Calculated properties

orthorhombic Ga3P2N in Cmc21, orthorhombic, +1.6% [001] uniaxial strain by PBEsol -> atomic volume 16.8 Å3/atom
β-Si3N4 in P63/m, at 4 GPa by PET-OMat-S (machine-learned potential) -> atomic volume 10.4 Å3/atom [observed: Si3N4 (P63/m) at ambient pressure: volume = 10.40 Å³/atom (295 K, diffraction)]
fluorite-type Al2Cu, (001) plane strained biaxially by -1.5% by PBEsol -> atomic volume 15.4 Å3/atom [observed: unstrained Al2Cu (I4/mcm): volume = 14.96 Å³/atom (diffraction)]
orthorhombic Ge5SSe4 in Immm, orthorhombic by PBEsol -> atomic volume 21.0 Å3/atom
hcp silver in P63/mmc, hexagonal by revTPSS -> atomic volume 16.7 Å3/atom [observed: volume = 17.81 Å³/atom (diffraction)]
tetragonal Sn2HfTiO6 in I4mm, tetragonal, external pressure of 12 GPa by PET-OMat-S (machine-learned potential) -> atomic volume 12.5 Å3/atom
TiWRuPt in P4mm by PBE -> atomic volume 15.6 Å3/atom
trigonal Ge2S3Se in P3m1, trigonal by PBE+D3(BJ) -> atomic volume 20.0 Å3/atom
hexagonal CsScCl3 in P63/mmc, hexagonal by PET-OMat-S (machine-learned potential) -> atomic volume 30.9 Å3/atom [observed: volume = 28.28 Å³/atom (diffraction)]
L12 Pt3Zn in Pm-3m, cubic by PBE -> atomic volume 15.2 Å3/atom [observed: volume = 14.75 Å³/atom (diffraction)]
orthorhombic LiHfZr2 in Pmm2, orthorhombic, external pressure of 6 GPa by PBEsol -> atomic volume 19.4 Å3/atom
SiS2-type beryllium chloride by PBEsol+D3(BJ) (remark: doubtful: it relaxed to a cell whose proportions differ from the given one's by over 8%) -> atomic volume 19.6 Å3/atom [observed: volume = 22.58 Å³/atom (diffraction)]